Calculated properties

Rh2Cu3 [I4/mmm] | PET-OMat-S (machine-learned potential) | polycrystalline shear modulus in the Voigt-Reuss-Hill approximation: 60.20 GPa | modulus of elasticity (Hill average): 161.7 GPa | second-order elastic constant C11: 241.2 GPa | second-order elastic constant C12: 125.0 GPa | second-order elastic constant C13: 154.9 GPa | second-order elastic constant C33: 194.2 GPa
CaZr2TeO8 [Cmmm], -1.5% biaxial strain in the (001) plane | HSE06 hybrid DFT | a: 6.642 Å | length of lattice vector b: 6.773 Å | c lattice constant: 6.653 Å | calculated density: 5.306 g/cc | average nearest-neighbour interatomic distance: 1.971 Å | min. Te–1NN distance: 1.901 Å
AgCd2AlTe4 [I-42m, no. 121], at 3 GPa | r2SCAN meta-GGA | computed smallest direct gap: 1.612 eV
Ba2Y2AsP [Imma, no. 74] | r2SCAN meta-GGA | frequency of the lowest Γ-point optical mode (negative values denote imaginary frequencies): -39.36 cm^-1
Zn3V2O8 (zinc orthovanadate) [P-1, no. 2] | PBE0 | frequency of the lowest Γ-point optical mode (negative values denote imaginary frequencies): 72.91 cm^-1
La2Zn2PSbO2 [P4mm], -1.5% uniaxial strain along [100] | PET-OMAD-S (machine-learned potential) (remark: without LO-TO splitting) | highest Γ-point phonon frequency: 377 cm^-1
HfO2 (hafnia) [P-3m1, no. 164] | SCAN | computed energy gap: 4.93 eV [measured: HfO2 (phase not stated): band gap 5.68 eV]
2H-NbSe2 [P63/mmc], +3% biaxial strain in the (0001) plane | DFT-LDA (remark: without LO-TO splitting) | highest Γ-point phonon frequency: 276 cm^-1
ordered Cd0.6Hg0.4Se [I-4m2, no. 119], -1% uniaxial strain along [100] | MACE-MPA-0+D3(BJ) (machine-learned potential) | atomic volume: 29.2 Å3/atom
K2Mg3SnP4 [C222, no. 21] | PET-OMat-S (machine-learned potential) (remark: without LO-TO splitting) | highest Γ-point phonon frequency: 348 cm^-1
Ta2Ti3Mn [R-3m, no. 166] | HSE06 hybrid DFT | E_f: 0.20 eV/atom
CaS2 (calcium disulfide) [I4/mcm, no. 140], on the lattice of SrS2 | DD-r2SCANH | computed energy gap: 2.79 eV
CoPt2Ni [C2/m] | SevenNet-0 (machine-learned potential) | largest normal-mode wavenumber at the simulation cell's Brillouin-zone center: 204.9 cm^-1
RbScIn2I6 [R3, no. 146] | HISS+SOC | computed energy gap: 2.84 eV
Cd2ZnS2Te [P3m1, no. 156] | BEEF-vdW | bulk modulus B: 44 GPa
Mg2AlBiO6 [R3, no. 146] | GGA-PBEsol | atomic volume: 10.7 Å3/atom
W4Ru [I4/mmm, no. 139] | GGA-PBEsol | atomic volume: 15.3 Å3/atom
Cs2Sn2PSb [P3m1, no. 156] | r2SCAN meta-GGA | E_f: -0.40 eV/atom
AgCuAl2 [P63mc, no. 186], on the lattice of IrCuAl2 | LDA (VWN) | computed energy gap: 0.00 eV
Hg6SeS5 [P1, no. 1] | rVV10 | atomic volume: 25.5 Å3/atom
MgLaCu2 [Fm-3m, no. 225], +2.4% biaxial strain in the (111) plane | r2SCAN meta-GGA | atomic volume: 20.7 Å3/atom
Rh [P63/mmc] | PBEsol+DMFT | largest long-lived d-shell local moment in the paramagnetic state: 0.150 μ_B | largest instantaneous d-electron local moment: 1.329 μ_B | quasiparticle mass enhancement 1/Z: 1.233
RuAl2 [Fddd, no. 70], -0.75% uniaxial strain along [010] | HSE06 hybrid DFT | a: 4.697 Å | length of lattice vector b: 7.906 Å | c lattice constant: 8.762 Å | calculated density: 6.330 g/cc | average nearest-neighbour interatomic distance: 2.562 Å | min. Al–1NN distance: 2.562 Å [measured: RuAl2 (Fddd): a = 4.715 Å (on the paper's own axes); unstrained RuAl2 (Fddd): density 6.206 g/cm³ (X-ray)]
Nb3RuCN2 [Immm, no. 71] | MACE-MPA-0 (machine-learned potential) (remark: without LO-TO splitting) | highest Γ-point phonon frequency: 589 cm^-1
Ge4SSe3 [Pmmm] | GGA-PBEsol | atomic volume: 20.9 Å3/atom
MgMn3STe3 [C2, no. 5] | DFT-LDA | magnetic moment: 0.00 μB per atom
Rb2AgRhH6 [P-3m1], -1.5% biaxial strain in the (0001) plane | GGA-PBEsol (remark: without LO-TO splitting) | highest Γ-point phonon frequency: 1828 cm^-1
CrB-type YGe [Cmcm], +2.4% shear strain between [010] and [100] | HSE06 hybrid DFT | frequency of the lowest Γ-point optical mode (negative values denote imaginary frequencies): 110.1 cm^-1
LaAuSn [P63mc], +1% biaxial strain in the (0001) plane | OFR2 | atomic volume: 25.7 Å3/atom
InGa3Al2N6 [Cm, no. 8] | PBEsol+D3 | hole conductivity effective mass (directional harmonic mean): 0.483 mₑ
PtCd5 [Cmmm, no. 65] | GGA-PBEsol | density of electronic states g(E) within roughly 0.2 eV on either side of the Fermi level: 0.284 states/eV per atom | polycrystalline shear modulus in the Voigt-Reuss-Hill approximation: 24.56 GPa | modulus of elasticity (Hill average): 67.71 GPa | Poisson's ratio (Voigt–Reuss–Hill average): 0.378 | isotropic aggregate V_P: 3.350 km/s | aggregate shear-wave velocity V_S: 1.483 km/s
CuHg2InSe4 [I-4, no. 82], +0.5% biaxial strain in the (001) plane | r2SCAN meta-GGA | atomic volume: 27.0 Å3/atom